Within LDA, TaIrSi [F-43m] is found to have a shear modulus (Hill average) of 90.48 GPa, a Young's modulus (Hill average) of 240.8 GPa, an elastic constant C11 of 324.5 GPa, an elastic constant C12 of 192.8 GPa and an elastic constant C44 of 112.0 GPa.
In2AlSb3 [Cmc21, #36] was studied in PET-OMAD-S (machine-learned potential), where its mean lattice thermal conductivity at 300 K equals 6.633 W/(m K) and its mean lattice thermal conductivity at 300 K with a single isotope of each element equals 6.658 W/(m K).
MgIn2SnAs4 [I-42m] was studied in HSE (remark: without LO-TO splitting), where its highest zone-center phonon frequency equals 289 cm⁻¹.
CaScP [P4/nmm, #129] was studied in WC, where its density of states within about 0.2 eV of the Fermi level equals 1.008 states/eV per atom.
ordered Cd0.8Hg0.2S0.8Te0.2 [Imm2, #44] (+1% equibiaxial strain in (001)) was studied in PET-OMat-S (machine-learned potential), where its volume equals 28.3 Å³ per atom.
Within mBJ, ordered Mg0.75Zn0.25O [Pmm2, #25] (at a pressure of 8 GPa) is found to have a calculated band gap of 3.94 eV.
Within r²SCAN, In6PAs5 [P-4m2, #115] (remark: doubtful: the gap is so narrow that the bands may be inverted) is found to have a mean electron effective mass of 0.02 electron masses.
Within PBEsol+DMFT, monoclinic NiP2 [C2/c, #15] is found to have a calculated band gap of 0.46 eV. When it is measured, the optical gap is 0.73 eV (300 K, direct).
ThCr2Si2-type SrRh2As2 (+3.6% [001] uniaxial strain) was studied in GGA-PBEsol, where its lowest optical phonon at the zone centre (negative if imaginary) equals 92.88 cm⁻¹.
Within HSE, chalcopyrite ZnSnP2 [I-42d] (+1.6% uniaxial strain along [001], other dimensions held) is found to have a lowest optical phonon at the zone centre (negative if imaginary) of 87.65 cm⁻¹.
Within GGA-PBEsol, Ag2TeI4 [I4/m, #87] is found to have a calculated band gap of 1.45 eV.
V2Al3 [P4/m, #83] was studied in GGA-PBEsol, where its elastic constant C33 equals 192.3 GPa, its elastic constant C44 equals 119.5 GPa, its Poisson's ratio (Hill average) equals 0.262, its longitudinal speed of sound in a polycrystal equals 7.598 km/s, its transverse speed of sound in a polycrystal equals 4.314 km/s and its elastic Debye temperature equals 590.7 K.
Y2ScInN4 [Cmmm] was studied in GGA-PBEsol (remark: doubtful), where its static dielectric constant equals 97.3.
Within r²SCAN, BaCu4As2 [Cmmm, #65] (same cell size and shape as BaCu4P2) is found to have a lowest optical phonon at the zone centre (negative if imaginary) of 54.63 cm⁻¹.
CsSnP [R3m, #160] was studied in evGW0@PBEsol, where its calculated smallest direct gap equals 0.861 eV.
Within HSE, MgIrAgAl [F-43m, #216] is found to have a volume of 15.2 Å³ per atom.
NbN [Pm-3m, #221] was studied in GGA-PBEsol, where its calculated band gap equals 0.00 eV. In the lab, NbN (Fm-3m) shows a band gap of 0 eV (a metal, no gap).
Within PBEsol+SOC, Mg2Pd3As [R-3m, #166] is found to have a density of states within about 0.2 eV of the Fermi level of 0.518 states/eV per atom.
Within r²SCAN, K2LiAlH6 [Fm-3m, #225] (at a pressure of 3 GPa) is found to have a volume of 10.9 Å³ per atom.
Within PET-MAD-S 1.6 (machine-learned potential), Y4CSeS2 [P2/m, #10] is found to have a bulk modulus of 85 GPa.
Ag2GeCdCl6 [R3, #146] was studied in MS1, where its formation energy equals -0.70 eV per atom.
AgAuAl2O4 [P-6m2, #187] ((1,1) superlattice) was studied in PET-OMat-S (machine-learned potential), where its mean lattice thermal conductivity at 300 K equals 31.73 W/(m K), its lattice thermal conductivity across the c axis at 300 K equals 35.54 W/(m K), its lattice thermal conductivity along the c axis at 300 K equals 24.13 W/(m K) and its mean lattice thermal conductivity at 300 K with a single isotope of each element equals 31.93 W/(m K).
RhNiAl2 [Fm-3m, #225] was studied in LDA (remark: without LO-TO splitting), where its highest zone-center phonon frequency equals 342 cm⁻¹.
Within r²SCAN, gamma-Mg2GeO4 (-1% equibiaxial strain in (001)) (remark: without LO-TO splitting) is found to have a highest zone-center phonon frequency of 783 cm⁻¹. As measured, unstrained Mg2GeO4 (Fd-3m) has a highest zone-centre phonon of 777 cm⁻¹ (powder, Raman).